Calculated properties

TiSi₂O₆ in C2, +0.75% (001) biaxial strain by RPBE -> mean atomic volume 15.2 Å³ per atom
2H-SnS₂ in P3̄m1, +1% (0001) biaxial strain by DFT-LDA -> mean atomic volume 21.9 Å³ per atom
ordered Sn₀.₀₆₂₅Ge₀.₀₆₂₅Si₀.₈₇₅ in P4̄2m by DFT (PBEsol) -> mean atomic volume 21.0 Å³ per atom
TaVO5 in P21/m, +3.6% biaxial strain in the (001) plane by PET-OMAD-S+D3(BJ) (machine-learned potential) -> mean atomic volume 11.9 Å³ per atom [lab value: unstrained TaVO5 (Pnma): volume 16.19 Å³/atom (diffraction)]